First-principles data

KLiTe [#129], uniaxial [001] strain of +2%, laterally clamped / DFT-HSE06 / calculated smallest direct gap: 3.148 eV
InGaAlN3 [#156], -1.6% equibiaxial strain in (0001) / RPBE / calculated smallest direct gap: 0.924 eV
Ga3AlP4 [#160], in the unit cell of Ga3AlAs4 / DFT-PBEsol / calculated smallest direct gap: 1.021 eV
Au2S [#224] / PW91 / calculated smallest direct gap: 1.849 eV
Al2BAs3 [#119], -1.5% equibiaxial strain in (110) / DFT (LDA) / calculated smallest direct gap: 0.685 eV
cubic InP [#216] / B3LYP / calculated smallest direct gap: 1.751 eV [measured: band gap 1.35 eV (300 K)]
B2NP [#26] / HSE03 / calculated smallest direct gap: 1.580 eV
RbN3 [P4/mmm], at 8 GPa / DFT-r2SCAN / calculated smallest direct gap: 4.198 eV
SrGaSnH [#156], in the unit cell of SrGaGeH / SCAN / calculated smallest direct gap: 1.333 eV
rocksalt SrO [#225], +2.25% equibiaxial strain in (001) / GW (G₀W₀@PBE) / calculated smallest direct gap: 5.025 eV [measured: SrO (Fm-3m): smallest direct gap 5.79 eV (at X, at an unstated temperature, by optical measurements, on a single crystal)]
antifluorite Li2S, 3 GPa / GW (G₀W₀@PBE) / calculated smallest direct gap: 6.414 eV
Ga2AlBN4 [#111], +0.75% equibiaxial strain in (001) / r²SCANh / calculated smallest direct gap: 4.106 eV
SnSi3 [#115], uniaxial [100] strain of -2.4%, laterally clamped / DFT-HSE06 / calculated smallest direct gap: 0.778 eV
rocksalt CaS [#225], +0.8% equibiaxial strain in (001) / DFT-PBE / calculated smallest direct gap: 3.119 eV [measured: unstrained CaS (NaCl type, Fm-3m): smallest direct gap 5.34 eV (single crystal, 2 K, direct gap at X point)]
wurtzite BeO [#186] / SCAN / calculated smallest direct gap: 8.600 eV [measured: band gap 10.6 eV]
tetragonal SrWO4 / optB88-vdW / calculated smallest direct gap: 4.297 eV